compound  symmetry  case  functional  remark  result  experimental value
stannite SnCdCu2S4  I-42m  -  SevenNet-0 (machine-learned potential)  -  volume 22 Å³/atom  -
trigonal Sn3SSe5  P3m1  under biaxial strain of +1% in the (0001) plane  HSE06@PBE  -  calculated band gap 1.0 eV  unstrained Sn3SSe5 (alloy, P-3m1): optical gap 1.41 eV (300 K, piezoreflectance)
trigonal YLaO3  P3m1  -  DFT (PBEsol)  without LO-TO splitting  highest zone-center phonon frequency 492 cm-1  -
monoclinic FeSbTe4  P2/m  [010], [001] shear strain component = +5.4%  DFT (LDA)  -  calculated band gap 0.0 eV  -
monoclinic VTaO5  P21/m  under biaxial strain of -3% in the (010) plane  DFT (r2SCAN)  -  volume 12 Å³/atom  unstrained VTaO5 (Pnma): volume 16.19 Å³/atom (diffraction)
rhombohedral Ni2AuFe  R-3m  -  EAM (force field)  -  bulk modulus 133 GPa  -
SiC  P63/mmc  -  DFT (LDA)  doubtful: it includes the strain energy of another functional's geometry  energy relative to the R-3m structure 81.14 meV/atom  -
hexagonal Pd6Ge2Si  P-62m  P-62m atomic arrangement with 42% mixed pairs  SevenNet-l3i5 (machine-learned potential)  -  energy relative to the P-62m order with 50% unlike pairs 26.52 meV/atom  -